Compound & Symmetry & System & Method & Remark & top zone-centre optical mode [cm-1] & observed \\
\hline
Tl$_{2}$MnCl$_{5}$Br & I4mm & - & HSE06 & without LO-TO splitting & 352 & - \\
Fr$_{2}$ZnF$_{5}$ & P4/mmm & uniaxially strained by +2% along [110] & r2SCAN & without LO-TO splitting & 472 & - \\
Rb2SeSO5 & No. 1 & - & MACE-MPA-0 (machine-learned potential) & without LO-TO splitting & 1015 & - \\
AgAlSTe & I2$_{1}$2$_{1}$2$_{1}$ & - & MACE-MPA-0 (machine-learned potential) & without LO-TO splitting & 375 & - \\
KRhS$_{2}$ & P-3m1 & - & r²SCAN+D3(BJ)-ATM & without LO-TO splitting & 331 & - \\
HgTe & P4$_{2}$/mnm & - & HSE06 & without LO-TO splitting & 138 & HgTe (zinc blende, F-43m): highest zone-centre phonon = 116 cm⁻¹ (film, 1.5 K, resonant Raman scattering) \\
Ag$_{3}$TiF$_{7}$ & R3m & uniaxially strained by +2% along [11-20] & PBEsol & without LO-TO splitting & 538 & - \\
CsRbKBi & F-43m & - & r2SCAN & without LO-TO splitting & 93 & - \\
KIF$_{2}$ & P6$_{3}$/mmc & +3% biaxial strain in (10-10), no Poisson relaxation & PET-MAD-S 1.6 (machine-learned potential) & without LO-TO splitting & 469 & - \\
Ba$_{2}$Al$_{4}$Si$_{3}$Sn & P-4m2 & - & PBEsol & without LO-TO splitting & 349 & - \\
VCr$_{2}$ & I4/mmm & - & PET-OMAD-S (machine-learned potential) & without LO-TO splitting & 335 & - \\
Al5As2Sb3 & R3m & - & r2SCAN & without LO-TO splitting & 370 & - \\